First-principles data

- orthorhombic LuAlO$_3$ (LuAP) (space group Imma): PET-OMAD-S (machine-learned potential) (remark: without LO-TO splitting) top optical phonon 728 cm-1
- trigonal Zr$_2$S$_2$SeTe (space group P3m1): rVV10 (remark: without LO-TO splitting) top optical phonon 304 cm-1
- Mg6ZrO8 (space group Fm-3m): vdW-DF2 (remark: without LO-TO splitting) top optical phonon 657 cm-1
- CoAgTe4 (space group P2/m): LDA (remark: without LO-TO splitting) top optical phonon 244 cm-1
- rock-salt strontium oxide (space group Fm$\bar{3}$m), -0.8% biaxial strain in the (001) plane: r2SCAN (remark: without LO-TO splitting) top optical phonon 231 cm-1; vs experiment: unstrained SrO (Fm-3m): highest zone-centre phonon = 224.2 cm⁻¹ (TO mode)
- monoclinic Be$_2$Zn$_2$TeSe$_3$ (space group Pm), +1% biaxial strain in the (100) plane: r2SCAN (remark: without LO-TO splitting) top optical phonon 486 cm-1
- tetragonal Lu$_2$N (space group I4$_1$/amd): PET-OMat-S (machine-learned potential) (remark: without LO-TO splitting) top optical phonon 340 cm-1
- monoclinic ordered PtS$_{0.5}$Se$_{1.5}$ (space group Cm), at 2 GPa: rVV10 (remark: without LO-TO splitting) top optical phonon 288 cm-1
- hexagonal Ba$_2$Ga$_3$Si (space group P6/mmm): r2SCAN (remark: without LO-TO splitting) top optical phonon 312 cm-1
- trigonal FeCo$_4$Pd (space group P3m1), on the lattice of FeCo4Ni: PBEsol (remark: without LO-TO splitting) top optical phonon 325 cm-1
- cubic NaCaCdAs (space group F$\bar{4}$3m): PET-OMAD-S (machine-learned potential) (remark: without LO-TO splitting) top optical phonon 181 cm-1
- cubic PbSe$_2$ (lead diselenide) (space group Pa$\bar{3}$): MACE-MPA-0 (machine-learned potential) (remark: without LO-TO splitting) top optical phonon 222 cm-1